Simulation summary

With DFT (PBEsol), we obtain for ScZrSnN (P63mc) (on the lattice of ScTiSnN) an electrical resistivity at 300 K of 14.6 μΩ cm. Calculations on GaZn2Ir4Mg (#123) with DFT (PBEsol) yield an electrical resistivity at 300 K of 6.9 μΩ cm. Calculations on Nb2BAs (#194) with DFT (PBEsol) yield an electrical resistivity at 300 K of 26.1 μΩ cm. With DFT (PBEsol), we obtain for NiRu2Y3 (#123) an electrical resistivity at 300 K of 7.2 μΩ cm. With r2SCAN meta-GGA, we obtain for ZnPtBa (#194) an electrical resistivity at 300 K of 16.6 μΩ cm. Calculations on SnHf2 (#140) (constrained to the Hf2Ge lattice) with DFT (PBEsol) yield an electrical resistivity at 300 K of 19.1 μΩ cm. Calculations on MoW2Nb (#225) with DFT (PBEsol) yield an electrical resistivity at 300 K of 5.1 μΩ cm. Calculations on WNb (#221) with r2SCAN meta-GGA yield an electrical resistivity at 300 K of 4.7 μΩ cm. Measurements on LuNi2B2C (I4/mmm) find a resistivity of 36 μΩ cm (single crystal, 300 K, dc transport). With r2SCAN meta-GGA, we obtain for LuNi2B2C (I4/mmm) an electrical resistivity at 300 K of 47.3 μΩ cm. Calculations on InCu5Te (#123) (constrained to the Ni5InTe lattice) with r2SCAN meta-GGA yield an electrical resistivity at 300 K of 11.1 μΩ cm. When unstrained Au (fcc, Fm-3m) is measured, the resistivity is 2.4 μΩ cm (293 K). With r2SCAN meta-GGA, we obtain for face-centered cubic gold (-1.5% (111) biaxial strain) (remark: doubtful: the k-mesh, or the interpolation on it, may be too coarse) an electrical resistivity at 300 K of 2.7 μΩ cm. With r2SCAN meta-GGA, we obtain for MgSc3O (#221) (constrained to the Sc3ZnO lattice) an electrical resistivity at 300 K of 22.0 μΩ cm. Calculations on TaNb2N3 (P63/mmc) with DFT (PBEsol) yield an electrical resistivity at 300 K of 17.7 μΩ cm. With r2SCAN meta-GGA, we obtain for Al3V2 (#83) an electrical resistivity at 300 K of 36.4 μΩ cm. With DFT (PBEsol), we obtain for AlZnZr2 (#123) an electrical resistivity at 300 K of 33.5 μΩ cm. Calculations on NbIr2Cu (I4/mmm) with r2SCAN meta-GGA yield an electrical resistivity at 300 K of 12.6 μΩ cm. With DFT (PBEsol), we obtain for Ru5Ta2W (#42) an electrical resistivity at 300 K of 53.2 μΩ cm. With DFT (PBEsol), we obtain for IrRu2W (#40) an electrical resistivity at 300 K of 17.1 μΩ cm. Calculations on MoWGe4 (#65) with r2SCAN meta-GGA yield an electrical resistivity at 300 K of 24.8 μΩ cm. Calculations on Mo3Ti (#71) with r2SCAN meta-GGA yield an electrical resistivity at 300 K of 8.9 μΩ cm. With r2SCAN meta-GGA, we obtain for YMg2 (#139) an electrical resistivity at 300 K of 17.0 μΩ cm. Calculations on WNbTaSi6 (#3) with DFT (PBEsol) yield an electrical resistivity at 300 K of 40.5 μΩ cm. Calculations on NbRh4Al5 (P4/mmm) with r2SCAN meta-GGA yield an electrical resistivity at 300 K of 11.8 μΩ cm. Calculations on MgScAu2 (P4/mmm) with r2SCAN meta-GGA yield an electrical resistivity at 300 K of 13.9 μΩ cm. With DFT (PBEsol), we obtain for Al8YLa3 (#156) an electrical resistivity at 300 K of 65.9 μΩ cm. Calculations on Al5CuRh4 (#123) with DFT (PBEsol) yield an electrical resistivity at 300 K of 5.9 μΩ cm. With r2SCAN meta-GGA, we obtain for V2AuC (R-3m) an electrical resistivity at 300 K of 18.8 μΩ cm. With DFT (PBEsol), we obtain for CuPd3 (#139) an electrical resistivity at 300 K of 14.0 μΩ cm. Calculations on L12 CdPt3 (constrained to the Pt3In lattice) with r2SCAN meta-GGA yield an electrical resistivity at 300 K of 13.3 μΩ cm. In experiments on unstrained NbO (Pm-3m), the resistivity is 20 μΩ cm (300 K, approximate, NbOx with x 0.98 to 1.02). Calculations on niobium monoxide (NbO) (#221) (uniaxial strain ε = -1% along [111]) with r2SCAN meta-GGA yield an electrical resistivity at 300 K of 18.2 μΩ cm. With r2SCAN meta-GGA, we obtain for CuRu3 (#47) an electrical resistivity at 300 K of 24.2 μΩ cm. With DFT (PBEsol), we obtain for Al4CuCo (#166) (constrained to the PtCuAl4 lattice) an electrical resistivity at 300 K of 10.9 μΩ cm.